scandium monoselenide (ScSe) [P6₃mc] by DFT (r2SCAN) => ρλ perpendicular to the c-axis 16.71 10⁻¹⁶ Ω m², ΔE (vs. P63/mmc phase) 457.2 meV per atom
Sc₆Ca₄O₁₃ [I-43m] by DFT (PBEsol) => frequency of the lowest Γ-point optical mode (negative values denote imaginary frequencies) 50.33 cm⁻¹, average high-frequency dielectric constant 3.214, long-wavelength index of refraction (isotropic average) 1.793, Δn (n_e − n_o) 0.000
WMo₂Ta₆Ti₃ [Immm] by hybrid DFT (HSE06) => formation enthalpy -0.04 eV per atom
Cd₂K₂OSe₂ [C2/m], -3% isotropic strain within the (010) plane by evGW@r²SCAN => computed smallest valence-to-conduction band gap at the same k-point 2.918 eV
Pb₂Fe [I4/mcm] by hybrid DFT (HSE06) (remark: doubtful: the result may have an error that comes from the set-up or the analysis) => frequency of the lowest Γ-point optical mode (negative values denote imaginary frequencies) -417.7 cm⁻¹
A15 niobium-tin [Pm-3n], -0.8% [001] uniaxial strain by DFT (LDA) => density of states within about 0.2 eV of the Fermi energy 1.423 states/eV per atom
Ru₂CaGeAs [I4mm] by optB88-vdW => atomic volume 18.6 Å^3/atom
ruthenium monosilicide (RuSi) [P4/nmm] by DFT (LDA) => density of states within about 0.4 eV of the Fermi energy 0.543 states/eV per atom
SrBaSSe [R3m] by HSE06+BSE => n at 589 nm including e–h interaction 2.482
Zn₃CdS₄ [Amm2] by WC => computed smallest valence-to-conduction band gap at the same k-point 1.502 eV [observed: Cd0.25Zn0.75S (alloy, P63mc): band gap = 3.2 eV (film, optical absorption)]
WCoPt [Imm2] by vdW-DF3-opt2 => computed band gap 0.00 eV
Ca₂SeH₂ [P-3m1] by MACE-MPA-0 (machine-learned potential) => atomic volume 19.2 Å^3/atom
InCdTlCl₆ [P312] by LAK => computed band gap 4.11 eV
B2 AlPd by DFT (r2SCAN) => length of lattice vector a 3.052 Å, theoretical density 7.796 g/cc, average nearest-neighbor distance ⟨d_NN⟩ 2.643 Å, mean bond length at the Pd site for 8-fold coordination 2.643 Å [observed: a = 3.036 Å (CsCl type, high-temperature phase), density = 7.812 g/cm³ (cubic, phase stable above 1128 K, X-ray)]
Cu₄YMg [F-43m] by PET-OMat-S (machine-learned potential) => formation enthalpy -0.24 eV per atom
V₄MoHf [F-43m] by DFT (PBEsol) => VRH Poisson's ratio 0.427, longitudinal acoustic velocity (polycrystalline average) 5.095 km s⁻¹, transverse sound velocity v_t of the polycrystalline aggregate 1.819 km s⁻¹, θ_D from elastic constants 251.2 K
Sn₂Ag₂CaBa [Imm2], -2.25% isotropic strain within the (100) plane by DFT (r2SCAN) => frequency of the lowest Γ-point optical mode (negative values denote imaginary frequencies) 52.34 cm⁻¹
CsIS₃ [R3m] by DFT (r2SCAN) (remark: doubtful) => average high-frequency dielectric constant 5.494, long-wavelength index of refraction (isotropic average) 2.344
Ca₈N₂P₂TeSe [Amm2] by hybrid DFT (HSE06) => computed smallest valence-to-conduction band gap at the same k-point 1.931 eV
Hf4N [Pm-3m] by DFT (LDA) => density of states within about 0.2 eV of the Fermi energy 0.806 states/eV per atom
W₂NbC [Cmcm] by PET-MAD-S 1.6 (machine-learned potential) => frequency of the lowest Γ-point optical mode (negative values denote imaginary frequencies) 83.61 cm⁻¹
AuCaAs [P6₃mc] by DFT (r2SCAN) (remark: doubtful) => atomic volume 22.4 Å^3/atom
Cu2ZnBr4 [P-42m], at 4.5 GPa by PBEsol+D3(BJ)-ATM => atomic volume 21.0 Å^3/atom
zinc diarsenide (ZnAs₂) [P-3m1] by DFT (PBEsol) => density of states within about 0.2 eV of the Fermi energy 0.353 states/eV per atom, avg. Fermi velocity v_F 9.030 10⁵ m/s
ThLiNTe [R-3m] by PET-MAD-S 1.6 (machine-learned potential) => bulk modulus K 62 GPa
TaNbPt2 [C2/m], +2.4% biaxial strain in the (001) plane by r²SCAN+SOC => atomic volume 16.7 Å^3/atom
SrLi₄As₂ [R-3m] by MACE-MPA-0 (machine-learned potential) => atomic volume 19.3 Å^3/atom
ZnRh₂Ir [I4/mmm] by DFT (r2SCAN) => intrinsic resistivity at 300 K 10.2 μΩ-cm
SnGe2C [R3m], at 6 GPa by HSEsol => density of states within about 0.2 eV of the Fermi energy 0.015 states/eV per atom
Ti₄CSb₂P [P-3m1] by PET-OMat-S (machine-learned potential) (remark: without LO-TO splitting) => highest Γ-point phonon frequency 497 cm⁻¹
HfTlKF₆ [P312] by DFT (r2SCAN) (remark: without LO-TO splitting) => highest Γ-point phonon frequency 574 cm⁻¹
BaSrZn₂SiGa [P3m1] by DFT (PBEsol) => frequency of the lowest Γ-point optical mode (negative values denote imaginary frequencies) 61.90 cm⁻¹, ab-plane electron-phonon resistivity at 300 K 43.84 μΩ-cm, c-axis electron-phonon resistivity at 300 K 449.5 μΩ-cm, EPC constant λ 0.708, electron mean free path (EMFP) at 300 K 3.568 nm